Calculated properties

DFT (PBEsol) predicts that the (010) surface plane of GdSeO3Cl [Pnma] (3.5 Å film) has a surface energy of 0.43 J/m².
DFT (PBEsol) predicts that the point defect Zr_Pt in orthorhombic PtSi [Pnma] (6.25% Zr) has a density of states within about 0.4 eV of the Fermi level of 0.294 states/eV per atom.
PET-OMat-S (machine-learned potential) predicts that TaPt8 [I4/mmm] has a bulk modulus of 246 GPa.
r2SCAN meta-GGA predicts that Cd substituting for Ti in Ti2Pd3 [C2/m] (1 in 12) has a substitution energy of 0.45 eV.
r2SCAN+D3(BJ)-ATM predicts that the point defect V_Te (q = 0) (6-fold site) in La4Te7 [Cmm2] (33-atom cell) has a density of states within about 0.4 eV of the Fermi level of 0.198 states/eV per atom.
DFT (PBEsol) gives the point defect Zr_Fe (q = 0) in cubic Laves phase ZrFe2 (24-atom cell, Fe-rich) a formation energy of 2.33 eV.
r2SCAN meta-GGA gives the (311) surface plane of L12 TiPt3 [Pm-3m] (3.5 Å film) a density of states within about 0.2 eV of the Fermi level of 0.866 states/eV per atom.
DFT (PBEsol) gives Sr2InSn [Fm-3m] a volume of 31.8 Å³ per atom.
SOGGA11 predicts that the point defect V_Ag (q = 0) in MgPtPdAg [Pmmm] (32-atom cell) has a density of states within about 0.4 eV of the Fermi level of 0.436 states/eV per atom.
r2SCAN+SOC predicts that the point defect Ni_Zn (site 3 of 5) in Ca2Zn7In [P-4m2] (14.3% Ni) has a density of states within about 0.4 eV of the Fermi level of 0.489 states/eV per atom.
OFR2 gives TaNbV2N4 [P-6m2] a density of states within about 0.4 eV of the Fermi level of 0.308 states/eV per atom.
HSE06 hybrid DFT predicts that the point defect Ni_Mg (q = 0) in SrMgNiGa [R3m] (32-atom cell, from the pure elements) (remark: doubtful: it includes the strain energy of another functional's geometry) has a formation energy of 0.17 eV.
PET-OMat-S (machine-learned potential) predicts that P substituting for As (site 3 of 5) in In2Ga6As5Sb3 [P3m1] (1 in 15) has a substitution energy of 0.03 eV.
HSEsol+SOC gives the (10-10) surface plane of NbAu2 [P6/mmm] (8.0 Å film) a work function of 5.39 eV.
In the lab, FePd3 (Pm-3m) shows an ordered moment of 2.7 μB (Cu3Au type, for Fe). PBEsol+SOC gives L12 FePd3 a density of states within about 0.2 eV of the Fermi level of 0.905 states/eV per atom, a largest spin moment on one atom of 3.268 μB and a largest orbital moment on one atom, in size of 0.077 μB.
As measured, MnAuSb (F-43m) has an ordered moment of 4.2 μB (for Mn). BEEF-vdW predicts that MnAuSb [F-43m] has a density of states within about 0.4 eV of the Fermi level of 0.613 states/eV per atom, a spin polarisation near the Fermi level of -50.72 %, a largest spin moment on one atom of 4.221 μB, a magnetocrystalline anisotropy (positive for an easy axis) of 0.000 meV/atom, a magnetocrystalline anisotropy per volume (positive for an easy axis) of 0.000 MJ/m³ and an orbital moment of the most magnetic element of 0.021 μB.
MACE-MPA-0 (machine-learned potential) predicts that the point defect Pt_Si (10-fold site) in Ta5Si3 [Fmmm] (1 in 12) has a substitution energy of 0.46 eV.
HSE06 hybrid DFT gives Al substituting for Ge (site 2 of 2) in La5Ge2Te [Fmmm] (1 in 8) a substitution energy of 1.16 eV.
TASK predicts that AgGaSTe [I2_12_12_1] has a calculated band gap of 1.73 eV.
PET-OMat-S (machine-learned potential) predicts that the point defect Ni_Cu in Pd4Cu [I4/mmm] (1 in 5) has a substitution energy of 0.27 eV.
r2SCAN+D3(BJ) predicts that Hf3ZrS5Se3 [P3m1] has a lattice constant a of 3.682 Å and a lattice constant c of 23.99 Å.
DFT (PBEsol) gives the point defect Sc_i (q = 0) in ScPdSi [P31m] (27-atom cell) a density of states within about 0.4 eV of the Fermi level of 0.462 states/eV per atom.
PET-OMat-S (machine-learned potential) gives the point defect Re_Nb in BaNb2O6 [Pbam] (1 in 8) a substitution energy of 4.54 eV.
r2SCAN meta-GGA gives Sr3AuSn3 [P-1] a density of states within about 0.4 eV of the Fermi level of 0.282 states/eV per atom.